First-principles data

| Compound | Space group | Case | Theory | Remark | Result | lab value |
|---|---|---|---|---|---|---|
| LiPdCd₂ | Fm3̄m, no. 225 | at a pressure of 5 GPa | DFT-PBEsol | - | bulk modulus K 113 GPa | - |
| VWN₂ | P6̄m2, no. 187 | - | DFT-PBEsol | - | atomic volume 9 A^3/atom | - |
| NiCuIn₃ | P3m1, no. 156 | under uniaxial strain of -0.5% in the [11̄00] direction | PET-OMat-S (machine-learned potential) | - | total energy per atom referenced to zero strain 0.103 meV per atom; uniaxial stress (tension positive) -0.359 GPa | - |
| CoNiCu | Imm2, no. 44 | - | SevenNet-l3i5 (machine-learned potential) | - | lowest zone-center optical phonon frequency (negative if imaginary) 162.7 cm^-1 | - |
| alpha-MoO3 | Pnma | - | DFT (LDA) | - | atomic volume 12 A^3/atom | volume 12.69 Å³/atom (diffraction) |
| ScCu₄Al₈ | I4/mmm, no. 139 | - | rev-vdW-DF2 | - | theoretical VBM–CBM gap 0.0 eV | - |
| ordered Sn₀.₅GeSi₁.₅N₄ | Pm, no. 6 | +1.2% (010) biaxial strain | DFT (r2SCAN) | - | atomic volume 12 A^3/atom | - |
| Ba₂TiSnO₆ | Fm3̄m, no. 225 | - | SevenNet-l3i5 (machine-learned potential) | - | atomic volume 14 A^3/atom | - |
| lacunar spinel Mo₄GaSe₈ | - | +1% (111) biaxial strain | PBE+rVV10L | doubtful: the cells may differ in a second way, such as a distortion that only some of them made, so their differences needn't come from the stated change | magnetic moment 0.1 μB/atom | - |
| α-quartz SiO₂ | P3₁21, no. 152 | - | B3LYP | - | theoretical E_g (direct) 8.246 eV | SiO2 (P42/mnm): optical gap 8.75 eV (single crystal, 290 K, optical absorption threshold) |
| ordered ZnSe₀.₇₅S₀.₂₅ | P4̄3m, no. 215 | - | DFT-PBEsol | - | theoretical VBM–CBM gap 1.4 eV | - |
| WMoS2Se2 | - | sheet, +2.25% biaxial strain in its plane | revTPSS | - | EA 4.3 eV | - |